Crystal, Symmetry, System, Functional, Remark, Result, lab value
TlSe-type TlInTe2, -, -, HSE06, -, calculated direct band gap 1.21 eV; bandgap calculated with spin–orbit coupling (SOC) 0.98 eV, band gap = 0.86 eV (indirect)
Lu8CrGe3O20, P1, -, r2SCAN, the magnetic order is undecided, net magnetic moment μ 0.06 Bohr magnetons per atom, -
(21-31) rhombohedral Pd15P2 surface, R-3, -, r2SCAN+rVV10, -, work function 4.94 eV, -
orthorhombic Ti5Pd, Cmmm, -, r2SCAN, -, bulk modulus 125 GPa, -
tetragonal ZnO, P42/mmc, -, r2SCAN, -, cell volume per atom 11.8 Å³ per atom, "ZnO (P63mc): volume = 11.90 Å³/atom (293 K, diffraction)"
Sm2HgO4, C2/m, -, "HSE06 with spin-orbit coupling where it matters, at 300 K", without spin-orbit coupling, electron density-of-states effective mass (HSE06) 1.32 mₑ, -
LaMgGa, P-62m, -, r2SCAN, -, shear elastic modulus 37 GPa; Young's modulus of elasticity 90 GPa, -
Pb2O3, P21/c, -, r2SCAN+rVV10, -, shear elastic modulus 39 GPa; Young's modulus of elasticity 101 GPa, -
GdSiB, P-6m2, -, r2SCAN+rVV10, -, crystal density 7.09 g/cm3; energy above the convex hull of competing phases 25 meV atom⁻¹; crystal binding energy relative to isolated atoms 5.85 eV atom⁻¹; total density of states (TDOS) at E_F 0.19 per eV per atom, -
(001) epsilon-Ag3Sn surface, Pmmn, slab: large, RPBE, -, DFT-RPBE COOH adsorption energy 0.15 eV; DFT-RPBE HCOO adsorption energy -0.66 eV; DFT-RPBE adsorption energy of COOH relative to that of HCOO 0.81 eV, -
HfCuGe2, P4/nmm, (112) surface, r2SCAN, "on (112), next to Cu and Hf", r2SCAN E_act for CO2_ads dissociation 0.56 eV; r2SCAN transition-state energy for CO2 dissociation -0.27 eV, -
orthorhombic La2Pd4Zn5, Fmmm, -, r2SCAN, -, area-averaged γ of the equilibrium crystal shape (ECS) 1.17 J m⁻²; proportion of the equilibrium particle surface occupied by the dominant facet type 29 %; equilibrium crystal shape (ECS) flatness 1.06; elongation of the equilibrium crystal habit 1.06; particle sphericity from the Wulff construction 0.96; E_form (5 nm NP) -0.481 eV atom⁻¹, -
tetragonal RaY2O2, I4/mmm, -, r2SCAN+rVV10, -, crystal density 4.94 g/cm3; energy above the convex hull of competing phases 115 meV atom⁻¹; crystal binding energy relative to isolated atoms 5.71 eV atom⁻¹; total density of states (TDOS) at E_F 0.46 per eV per atom, -
orthorhombic CuNi(CN)4, Cmcm, -, r2SCAN+rVV10, -, net magnetic moment μ 0.00 Bohr magnetons per atom, -
monoclinic Ba24BiSc23O60, Pm, -, r2SCAN, -, crystal density 5.37 g/cm3; energy above the convex hull of competing phases 23 meV atom⁻¹; crystal binding energy relative to isolated atoms 6.27 eV atom⁻¹, -
monoclinic Cu2CdSnTe3S, Cm, -, r2SCAN+rVV10, -, crystal density 5.88 g/cm3; energy above the convex hull of competing phases 32 meV atom⁻¹; crystal binding energy relative to isolated atoms 3.25 eV atom⁻¹, -
monoclinic Cu2Ga2Te3S, C2, Fe_Cu, the study of a defect in HSE06 (with r2SCAN+rVV10's lattice and size correction), -, depth of the defect donor level from the conduction band edge (HSE06 hybrid functional) 0.82 eV; HSE06 depth of the defect's deepest level from the nearer band edge 0.74 eV, -
MoP, P-6m2, -, r2SCAN+rVV10, -, net magnetic moment μ 0.00 Bohr magnetons per atom, -
orthorhombic ZnSn2O5, Cmcm, -, r2SCAN, -, net magnetic moment μ 0.00 Bohr magnetons per atom, -
Fe13Ge2, C2/m, (31-1) surface, r2SCAN, -, E_surf 2.39 J m⁻², -
monoclinic TiFe15P64, C2, -, HSE06, -, calculated band-gap energy 1.17 eV, -
orthorhombic CaLaCr2O6, Pmn21, -, HSE06, -, calculated band-gap energy 1.31 eV, -
(10-10) hexagonal Ti3SnC2 surface, P63/mmc, -, LDA, -, E_surf 2.19 J m⁻², -
Y3Pt4Si4, Immm, (114) surface, the study of adsorption in HSE06+D4 (starting from r2SCAN's structures), -, adsorption energy E_ads of CO calculated using HSE06 with the D4 dispersion correction -1.33 eV, -
Fe5Ga3, Cmmm, -, r2SCAN, -, shear elastic modulus 51 GPa; Young's modulus of elasticity 138 GPa, -
orthorhombic Rb2MoSe4, Pnma, -, r2SCAN+rVV10, -, net magnetic moment μ 0.00 Bohr magnetons per atom, -
(111) L12 FePt3 surface, Pm-3m, -, RPBE, -, RPBE ΔE_ads(*H) -0.35 eV; RPBE ΔE_ads(*N) 0.69 eV; hydrogen adsorption energy minus nitrogen adsorption energy calculated with the RPBE functional -1.037 eV, -
(010) monoclinic LiLa(CO3)2 surface, C2/c, -, r2SCAN+rVV10, -, E_surf 0.54 J m⁻², -
orthorhombic Hf4O, Cmce, -, r2SCAN+rVV10, -, formation energy from the elements -1.21 eV atom⁻¹, -
ZrCd7Sn8Sb8As8, P1, -, HSE06, -, calculated band-gap energy 0.00 eV, -
rhombohedral NaInS2, R-3m, -, r2SCAN+rVV10, -, bulk modulus 56 GPa, -
triclinic Ga7RhTi8F48, P-1, -, r2SCAN+U, -, calculated band-gap energy 1.02 eV, -